Within DFT-PBE, monoclinic Ca-Ag-Ga compound Ca₂Ag₃Ga₃ (Pm, no. 6) is found to have a mean density of states in a window of roughly ±0.2 eV centred on E_F of 0.471 states/eV per atom.
Within DFT-PBEsol, rhombohedral zirconium tungsten silicide Zr₄WSi₅ (R-3m, no. 166) (remark: doubtful) is found to have a mean density of states in a window of roughly ±0.2 eV centred on E_F of 0.385 states/eV per atom.
Within RPBE, tetragonal Ti-Ta-Co-Cu compound Ti₃Ta₂Co₄Cu (P4mm, no. 99) is found to have a mean density of states in a window of roughly ±0.2 eV centred on E_F of 0.961 states/eV per atom, a spin polarization near E_F of 25.42 % and a largest local spin magnetic moment μ_spin of 1.133 μB.
AgAu5Sn2 (Pm) was studied in rSCAN, where its mean density of states in a window of roughly ±0.2 eV centred on E_F equals 0.244 states/eV per atom.
Within DFT-PBE, rhombohedral Pt-Ni-Al compound Pt₃NiAl₄ (R3, no. 146) (remark: doubtful) is found to have a mean density of states in a window of roughly ±0.2 eV centred on E_F of 0.195 states/eV per atom.
cubic Au-Pd-Sn compound Au₂PdSn (Fm-3m, no. 225) (in the unit cell of Au₂NiSn) was studied in DFT-PBEsol, where its mean density of states in a window of roughly ±0.2 eV centred on E_F equals 0.392 states/eV per atom and its mean Fermi speed equals 8.871 10⁵ m/s.
Within DFT-r2SCAN, damiaoite (PtIn₂) (biaxially strained by -1% in the (001) plane) is found to have a mean density of states in a window of roughly ±0.2 eV centred on E_F of 0.364 states/eV per atom, a mean Fermi speed of 11.85 10⁵ m/s, an energy relative to the unstrained structure of 1.680 meV/atom and an average in-plane stress (σ_xx + σ_yy)/2 (tensile > 0) of -1.253 GPa.
Within DFT-r2SCAN, dhcp Al (P63/mmc) is found to have a mean density of states in a window of roughly ±0.2 eV centred on E_F of 0.369 states/eV per atom and a mean Fermi speed of 13.77 10⁵ m/s.
Within DFT-PBEsol, cubic niobium phosphide NbP (Fm-3m, no. 225) is found to have a mean density of states in a window of roughly ±0.2 eV centred on E_F of 0.725 states/eV per atom and a mean Fermi speed of 6.841 10⁵ m/s.
Within r²SCAN+rVV10, NbHfSe2Te2 (P2/m) is found to have a mean density of states in a window of roughly ±0.2 eV centred on E_F of 0.536 states/eV per atom.
Within RPBE, TaSbSe5 (I4mm) is found to have a mean density of states in a window of roughly ±0.2 eV centred on E_F of 0.436 states/eV per atom.
Within DFT (LDA), tetragonal niobium zirconium nitride Nb₂Zr₂N₃ (I4/mmm, no. 139) is found to have a mean density of states in a window of roughly ±0.2 eV centred on E_F of 0.479 states/eV per atom.
Within SCAN, rhombohedral Ru-Ni compound RuNi (R-3m, no. 166) (biaxially strained by -0.8% in the (0001) plane) is found to have a mean density of states in a window of roughly ±0.2 eV centred on E_F of 1.051 states/eV per atom and a mean Fermi speed of 4.407 10⁵ m/s.
CsCl-type VFe was studied in DFT-PBEsol, where its mean density of states in a window of roughly ±0.2 eV centred on E_F equals 1.331 states/eV per atom, its mean Fermi speed equals 2.812 10⁵ m/s, its spin polarization near E_F equals 60.84 %, its G_VRH equals 62.61 GPa, its isotropic Young's modulus in the Voigt–Reuss–Hill (VRH) scheme equals 172.6 GPa and its C11 equals 300.1 GPa. In the lab, VFe (Pm-3m) shows a shear modulus of 65.6 GPa (ultrasonic pulse-echo).
Within DFT-PBEsol, rhombohedral ordered Sn₀.₁₂₅Ge₀.₈₇₅ (R3, no. 146) is found to have a mean density of states in a window of roughly ±0.2 eV centred on E_F of 0.256 states/eV per atom.
orthorhombic niobium tungsten oxide NbWO₄ (Cmmm, no. 65) (biaxially strained by +1.6% in the (001) plane) was studied in AM05 (remark: doubtful: the average over energy may be far from the value at the Fermi level itself, and can even change the other way), where its mean density of states in a window of roughly ±0.2 eV centred on E_F equals 0.485 states/eV per atom.
Within LAK, Cu2Co3Ni3 (P4mm) is found to have a mean density of states in a window of roughly ±0.2 eV centred on E_F of 0.626 states/eV per atom, a spin polarization near E_F of -58.89 % and a largest local spin magnetic moment μ_spin of 1.983 μB.
hexagonal hafnium carbide HfC (P6₃/mmc, no. 194) was studied in DFT (LDA), where its mean density of states in a window of roughly ±0.2 eV centred on E_F equals 0.092 states/eV per atom.
tetragonal Ta-Cu compound TaCu (P4/nmm, no. 129) was studied in DFT-PBE, where its mean density of states in a window of roughly ±0.2 eV centred on E_F equals 0.946 states/eV per atom and its mean Fermi speed equals 3.157 10⁵ m/s.
Within DFT-PBE, MnHg2Ga2 (Fmmm) (-2.4% biaxial strain in the (001) plane) (remark: not the ground state) is found to have a mean density of states in a window of roughly ±0.2 eV centred on E_F of 0.476 states/eV per atom, a spin polarization near E_F of -76.68 % and a largest local spin magnetic moment μ_spin of 1.443 μB.
Within DFT-r2SCAN, bcc Sb is found to have a mean density of states in a window of roughly ±0.2 eV centred on E_F of 0.589 states/eV per atom, a mean Fermi speed of 14.82 10⁵ m/s, a G_VRH of 26.59 GPa, an isotropic Young's modulus in the Voigt–Reuss–Hill (VRH) scheme of 70.18 GPa, a C11 of 97.53 GPa and a C12 of 48.65 GPa. In experiments on Sb (rhombohedral, R-3m), the Young's modulus is 78 GPa. In experiments on Sb (trigonal, R-3m), the shear modulus is 20 GPa.
La2CoNiSe6 (R-3) (on the lattice of La2CoNiS6) was studied in DFT-PBE, where its mean density of states in a window of roughly ±0.2 eV centred on E_F equals 0.523 states/eV per atom.
Within LAK, hexagonal Ba-Pt compound BaPt₅ (P6/mmm, no. 191) is found to have a mean density of states in a window of roughly ±0.2 eV centred on E_F of 0.624 states/eV per atom.
orthorhombic potassium bismuth niobium oxide K₂BiNbO₆ (Pmm2, no. 25) was studied in DFT-PBEsol, where its mean density of states in a window of roughly ±0.2 eV centred on E_F equals 0.247 states/eV per atom.